Computed values

Ti [Im-3m] / r2SCAN meta-GGA / volume: 17.2 A^3/atom; vs experiment: volume = 17.68 Å³/atom (298 K, diffraction)
GeSi2O6 [C222], P = 12 GPa / GGA-PBEsol / distance from Ge to its farthest first-shell neighbor: 1.710 Å / ΔV/V0: -9.811 %